Calculations on Bi2O2Te in I4/mmm, no. 139 with HSE yield a HSE06 band gap of 0.33 eV.
With HSE, we obtain for Sc2(CN2)3 in P63/mcm a HSE06 band gap of 3.85 eV.
With HSE, we obtain for Si17N21 in C2/m, no. 12 a HSE06 band gap of 3.01 eV.
With HSE, we obtain for Li4FeSb2 in P4122 a HSE06 band gap of 0.78 eV.
With HSE, we obtain for BiCrS3 in R3c, no. 161 a HSE06 band gap of 0.82 eV.
Calculations on BaP8 in C2/m with HSE yield a HSE06 band gap of 0.00 eV.
Calculations on Li2SeCl6 in P1, no. 1 with HSE yield a HSE06 band gap of 3.51 eV.
When Cu3VS4 (P-43m) is measured, the optical gap is 1.3 eV (at an unstated temperature, by infrared absorption). With HSE, we obtain for sulvanite Cu3VS4 in P-43m a HSE06 band gap of 2.03 eV.
With HSE, we obtain for GaGeTe in R-3m, no. 166 a HSE06 band gap of 0.54 eV.
With HSE, we obtain for Cs2CrCl6 in Fm-3m a HSE06 band gap of 1.41 eV.
Experiment gives CuFeS2 (I-42d) a band gap of 0.53 eV (chalcopyrite). With HSE, we obtain for CuFeS2 in I-42d a HSE06 band gap of 1.57 eV.
Calculations on Li2Sr5O5 in R3m, no. 160 with HSE yield a HSE06 band gap of 0.00 eV.
With HSE, we obtain for RaPoO3 in Pm-3m, no. 221 a HSE06 band gap of 0.00 eV.